TaMo (Pm-3m), (110) surface, 4.5 Å film
functional: DFT-PBEsol
surface formation energy: 2.97 J m-2

tetragonal scheelite BVO(001) surface (No. 88), film thickness 8.7 Å
functional: DFT (LDA)
conduction band minimum below the vacuum level: 5.61 eV

HfZrS2Se2 (No. 8), nanosheet, 2 ML
functional: PBE+D3(BJ)
conduction band minimum below the vacuum level: 5.20 eV

GaSe, sheet
functional: DFT-r2SCAN
valence band maximum below the vacuum level: 6.12 eV

CsRbGeF6 (No. 216), neutral oxygen interstitial (O(i)), 36-atom cell, chemical potentials of the pure elements
functional: MACE-MPA-0 (machine-learned potential)
formation energy E_f: 1.97 eV

Ge3Si (No. 156), neutral germanium vacancy (VGe) (site 2 of 9), periodic cell with 48 atoms
functional: DFT-PBEsol
remark: doubtful
net magnetic moment of the simulation cell (spin only): 0.222 μB
maximum site-projected spin moment: 0.045 μB

ZrSnS4 (No. 12)
functional: PET-OMat-S (machine-learned potential)
remark: doubtful: it includes the strain energy of another functional's geometry
ΔE_f: -0.89 eV per atom

IrCo2Ni(100) surface (No. 11), film thickness 5.1 Å
functional: DFT-PBE
magnetic moment: 1.34 μB/atom

GaAl2N3 (P3m1), Sn substituting for Al (site 2 of 2), 1 in 8
functional: DFT-PBEsol
computed largest eigenvalue gap in the neighborhood of the Fermi level: 2.121 eV
computed gap between the highest occupied and lowest unoccupied levels: 0.000 eV
measured: GaAl2N3 (alloy, P63mc): band gap = 4.87 eV (film, optical transmittance and reflectance)

hcp cobalt(0001) surface, film thickness 14.1 Å
functional: WC
remark: doubtful: it includes the strain energy of another functional's geometry
surface formation energy: 2.48 J m-2
measured: Co (β (HCP), P63/mmc): mean surface energy = 2.1 J/m²

zirconium(IV) sulfide (No. 164), nanosheet, 5 ML
functional: PBE+D3(BJ)
valence band maximum below the vacuum level: 6.25 eV
measured: ZrS2 (P-3m1): ionisation energy = 6.9 eV (single crystal, (001) face, photoemission threshold)

In2PAs(11-20) surface (No. 160), film thickness 10.6 Å
functional: DFT (LDA)
conduction band minimum below the vacuum level: 4.19 eV

InGaP2 (No. 166), neutral gallium on the phosphorus site (GaP), 28-atom cell, chemical potentials of the pure elements
functional: r2SCAN+D3(BJ)
formation energy E_f: 0.03 eV

nickel thiophosphate (No. 12), nanosheet, layer count 1
functional: r2SCAN+rVV10
remark: not the ground state
magnetic moment: 0.40 μB/atom

Ga4AlPAs4 (I-4m2)
functional: DFT-PBEsol
ΔE_f: -0.35 eV per atom

Heusler MnNi2Si(110) surface, film thickness 8.1 Å
functional: DFT-PBE
average DOS within approximately ±0.2 eV of the Fermi level: 0.606 states/eV per atom
spin polarisation near the Fermi level: -8.98 %
maximum site-projected spin moment: 3.791 μB

calcite-type cobalt(II) carbonate
functional: mBJ
remark: not the ground state
magnetic moment: 0.60 μB/atom

TiW4(010) surface (No. 69), film thickness 4.5 Å
functional: DFT-PBEsol
average distance from each atom to its closest neighbor: 2.593 Å
distance between the top and bottom atomic planes of the slab: 2.256 Å
smallest interatomic separation: 2.535 Å

InAlPAs(11-20) surface (No. 160), film thickness 8.1 Å
functional: PET-MAD-S 1.6 (machine-learned potential)
surface formation energy: 0.66 J m-2

stishovite (silicon dioxide) (No. 136), (110) slab, film thickness 14.8 Å
functional: DFT-PBEsol
valence band maximum below the vacuum level: 7.90 eV
measured: SiO2 (amorphous): ionisation energy = 9.4 eV

Si4Ge3C (No. 215)
functional: GFN1-xTB (tight binding)
average DOS within approximately ±0.4 eV of the Fermi level: 0.167 states/eV per atom
enthalpy of mixing ΔH_mix from the F-43m end members SiGe and SiC: 138.1 meV per atom

cubic rubidium hexaiodostannate
functional: DFT (LDA)
compression modulus: 17 GPa

ScAlN2 (C2/m)
functional: DFT-PBEsol
computed direct gap E_g,dir: 1.634 eV

WVN2(10-10) surface (No. 164), film thickness 4.9 Å
functional: DFT-PBE
surface formation energy: 2.01 J m-2